Simulation summary

[DFT-HSE06] CsRbS (P42/mmc) (remark: without LO-TO splitting): top zone-centre optical mode = 174 cm-1
[LDA+U] SrCuO2 (Cmcm), at 7.5 GPa: average DOS within approximately ±0.2 eV of the Fermi level = 0.166 states/eV per atom
[LAK] BeF2 (I-42d) (remark: doubtful: it includes the strain energy of another functional's geometry): formation energy from the elements = -3.52 eV/atom [experiment: BeF2 (P3121): formation enthalpy -1027 kJ/mol (298 K, Kubaschewski thermochemical tables)]
[N12-SX] MgZrRhIn (F-43m): average DOS within approximately ±0.2 eV of the Fermi level = 0.382 states/eV per atom, ⟨vF⟩ = 5.022 10⁵ m/s
[r2SCAN+D3(BJ)] HfTi2Te6 (P-31m): cell length a = 6.669 angstrom, unit cell dimension c = 6.608 angstrom, density = 6.783 g cm⁻³, mean nearest-neighbour distance = 2.788 angstrom, smallest first-neighbour distance of hafnium = 2.848 angstrom, longest Hf–X distance (X = first-shell neighbor) = 2.848 angstrom
[DFT-r2SCAN] PtMgIn (F-43m): average DOS within approximately ±0.4 eV of the Fermi level = 0.413 states/eV per atom, ω_max(Γ) of the simulation cell = 242.0 cm-1
[DFT-PBEsol] Sc3Ru3Ge2Si (P-62m): formation energy from the elements = -0.93 eV/atom
[DFT-HSE06] SrMgAg2In2 (C2/m): average volume per atom = 25.3 Å^3/atom
[DFT-r2SCAN] Ag3As11 (Cm): electron band mass = 0.21 m0
[LAK] TiZrCrRu (P4mm): average DOS within approximately ±0.2 eV of the Fermi level = 0.735 states/eV per atom, ⟨vF⟩ = 3.132 10⁵ m/s, DOS spin polarization near EF = -73.57 %, maximum spin magnetic moment on a single atom = 2.453 μB
[DFT-PBEsol] Ba2SrP2O6 (C2/m): lowest zone-center optical phonon frequency (negative if imaginary) = -397.9 cm-1
[DFT-r2SCAN] Hf2TiCoV4Ge4 (Amm2), at 10 GPa: lowest zone-center optical phonon frequency (negative if imaginary) = -38.78 cm-1
[LDA (VWN)] ordered LiTlS0.5Te1.5 (C2), +1% biaxial strain in the (001) plane: theoretical band gap Eg = 0.57 eV
[DD-PBE0+SOC] AcHgO6I (P312), +3% biaxial strain in the (0001) plane: theoretical Eg (direct) = 3.693 eV
[HSE06+BSE] MgSO4 (I4_1/amd): lowest direct exciton binding energy = 1.214 eV, refractive index at 589 nm including excitonic effects = 1.723 [experiment: MgSO4 (orthorhombic, Cmcm): refractive index 1.56 (at 589 nm, single value)]
[LC-ωPBE] ordered Ge0.125Si0.875 (Cm), -1.6% biaxial strain in the (001) plane: theoretical band gap Eg = 5.07 eV